Simulation summary

Q: What does r2SCAN give for rhombohedral La2 Si2 Te1 in R-3m?
A: The room-temperature resistivity is 33.6 μΩ-cm.

Task: estimate the PBEsol result for trigonal C3 Mo1 Nb2 Ta3 in P3m1.
Answer: room-temperature resistivity 20.5 μΩ-cm

Q: What does PBEsol give for tetragonal Hf1 Nb1 Sn1 in I4mm?
A: The room-temperature resistivity is 49.9 μΩ-cm.

Q: What does PBEsol give for MoW3 in P4/mmm?
A: The room-temperature resistivity is 5.9 μΩ-cm.

Task: estimate the PBEsol result for orthorhombic Al4 Au1 Pd1 Y2 in Amm2.
Answer: room-temperature resistivity 24.4 μΩ-cm

Q: What does PBEsol give for trigonal Hf2 N3 Sc1 in P-3m1?
A: The room-temperature resistivity is 12.0 μΩ-cm.

Experiment gives Pd2 Sn1 Y1 (Fm-3m) at ambient pressure a resistivity of 70.45 μΩ cm (polycrystal, 300 K, ac van der Pauw four-probe).
Q: What does PBEsol give for cubic Pd2 Sn1 Y1 in Fm-3m (at 2.5 GPa)?
A: The room-temperature resistivity is 87.1 μΩ-cm.

Q: What does PBEsol give for trigonal Ni2 P2 Ti1 in P-3m1?
A: The room-temperature resistivity is 21.3 μΩ-cm.

Task: estimate the PBEsol result for hexagonal Al3 Cu3 Pt2 in P-62m (using the Ni2Cu3Al3 cell parameters).
Answer: room-temperature resistivity 9.7 μΩ-cm

Q: What does r2SCAN give for trigonal Au1 Ir2 Mg6 in P-3m1?
A: The room-temperature resistivity is 18.0 μΩ-cm.

Q: What does r2SCAN give for tetragonal Mg2 Sn2 Sr1 in I4/mmm?
A: The room-temperature resistivity is 48.4 μΩ-cm.

Q: What does PBEsol give for orthorhombic Mo1 Ni1 Pt1 W1 in Pmmm?
A: The room-temperature resistivity is 21.0 μΩ-cm.